| compound | symmetry | system | functional | result | measured |
|---|---|---|---|---|---|
| B1 HLi | - | - | r2SCAN | atomic volume 8 Å³ per atom | volume = 8.45 Å³/atom (diffraction) |
| cubic O3Ta | Pm-3m | - | r2SCAN | atomic volume 15 Å³ per atom | - |
| tetragonal BiLaO8P2 | I-4m2 | - | HSE06 | calculated band gap 6.1 eV | - |
| niobium-doped WSe2 containing 20 mol% MoSe2, with a dopant concentration of 10^19.5 cm⁻³, after growth in 10^−4 bar of hydrogen at 1100 °C and anion share 0.75 followed by annealing at 550 °C | - | - | VASP (PBEsol with hybrid band edges) | base-10 logarithm of the hole concentration per cm³ 18.62; acceptor energy level 0.141 eV; μ − μ_sat -0.841 eV | - |
| rhombohedral AsS2Ta | R-3m | (0001) facet | r2SCAN | WF 6.0 eV | - |
| SnS–30% SnSe solid solution with 10^18.4 cm⁻³ Na doping, grown at 300 °C (anion share 1) | - | - | VASP (PBEsol) | base-10 logarithm of the hole concentration per cm³ 19.15; acceptor energy level 0.00142 eV; μ − μ_sat -0.363 eV | - |
| SrThAl4 | P6/mmm | - | r2SCAN | crystal density 4.60 g/cm³; decomposition energy ΔEd (compound minus competing phases) 29 meV/atom; E_coh per atom 4.06 eV per atom; density of states at the Fermi level 0.35 per eV per atom | - |
| negatively charged NV center in cubic SiC with Ge at three cap sites and strain components of −2%, −2% and 0% | - | - | Our DFT code (r²SCAN) | zero-phonon energy E_ZPL 1.232 eV; radiative lifetime 53.9 ns; projection of the Stark dipole onto the z axis 1.87 D | - |
| BaGa4 | I4/mmm | - | PBE | crystal density 5.99 g/cm³; decomposition energy ΔEd (compound minus competing phases) -118 meV/atom; E_coh per atom 2.93 eV per atom; density of states at the Fermi level 0.28 per eV per atom | - |
| Cs2CuHSe2 | C2/m | (100) surface, another cut | r²SCAN+rVV10 | surface energy per unit area 0.1 J m-2 | - |
| orthorhombic O6RbTaW | Imma | - | HSE06 | calculated band gap 4.2 eV | O6RbTaW (Fd-3m): band gap = 3.8 eV (powder) |
| cubic RhZn | Pm-3m | (210) facet | r2SCAN | WF 4.5 eV | - |
| monoclinic Cu3S8Sb4 | Pm | - | PBE | ΔEf -0.2 eV per atom | - |
| tetragonal Hf2SSi2Te | P4mm | - | r²SCAN+rVV10 | ΔEf -1.0 eV per atom | - |
| AcGaGe | I-4m2 | (112) surface | r2SCAN | WF 3.5 eV | - |
| monoclinic Hf2Ir2OsPt3 | C2/m | - | r2SCAN | ΔEf -0.9 eV per atom | - |
| 3.3 µm of 3C-BN, doped to 7e15 cm⁻³ | - | - | Quantum ESPRESSO (PBE) | reverse breakdown voltage 1290 V; electric field for an electron ionisation coefficient of 10⁴ cm⁻¹ 7.22 MV/cm; hole impact-ionization threshold Eth 6.37 eV | - |
| TiBrCl | P-3m1 | no spin | HSE06+D3 | ΔEf -1.5 eV per atom | - |
| SnBiAsTe | F-43m | (100) surface | r²SCAN+rVV10 | ionization potential (IP) 4.3 eV | - |
| NaLiBa2V2O8 | P-3m1 | - | r2SCAN | ΔEf -2.8 eV per atom | - |
| monoclinic GaInO3 | C2/m | (100) facet | r²SCAN+rVV10 | surface energy per unit area 0.8 J m-2 | - |
| orthorhombic N2NaV | Cmce | - | r2SCAN | magnetic moment 0.0 μB per atom | - |
| cubic Be4O7Te | F-43m | - | r2SCAN | atomic volume 9 Å³ per atom | volume = 9.06 Å³/atom (diffraction) |
| rhombohedral FNTh | R-3m | (0001) facet | r²SCAN+rVV10 | ionization energy calculated with the slab's functional 4.23 eV; electron affinity calculated with the slab's functional 1.68 eV | - |